{"formula": "Au3Ag7", "sg": "C2/m", "xc": "HSE06", "theoretical bandgap [eV]": 0.00}
{"formula": "CoNi5", "sg": "P4/mmm", "case": "+1% biaxial strain in the (001) plane", "xc": "PET-OMat-S (machine-learned potential)", "strain energy [meV per atom]": 1.661, "average in-plane normal stress (+ tensile, − compressive) [GPa]": 2.399}
{"formula": "Zr3Sr4O10", "sg": "I4/mmm, #139", "case": "uniaxial strain ε = +3% along [100]", "xc": "HSE06", "theoretical bandgap [eV]": 4.69}
{"formula": "NbO", "sg": "Pm-3m, #221", "case": "uniaxial strain ε = +1.5% along [111]", "xc": "rMGGAC", "mean density of states in a window of roughly ±0.2 eV centred on EF [states/eV per atom]": 0.345}
{"formula": "NiPt8", "sg": "I4/mmm, #139", "xc": "WC", "remark": "doubtful: it includes the strain energy of another functional's geometry", "formation energy [eV atom⁻¹]": -0.02}
{"formula": "HfSn2S6", "sg": "C2/m", "xc": "HSE12s", "theoretical bandgap [eV]": 1.60}
{"formula": "NiZrGe", "sg": "Pnma, #62", "case": "uniaxial strain ε = +2% along [010]", "xc": "r2SCAN", "lattice parameter a [Å]": 6.527, "b-axis lattice constant [Å]": 3.958, "cell length c [Å]": 7.272, "mass density [g cm⁻³]": 7.869, "average nearest-neighbor distance [Å]": 2.536, "shortest Zr–neighbor distance in the first coordination shell [Å]": 2.767, "observed": "NiZrGe (Pnma): a = 6.553, b = 3.883, c = 7.36 Å (quoted from experiment, on the paper's own axes)"}
{"formula": "Zn6CuRuSr2", "sg": "C2/m, #12", "xc": "BEEF-vdW", "mean density of states in a window of roughly ±0.2 eV centred on EF [states/eV per atom]": 0.471}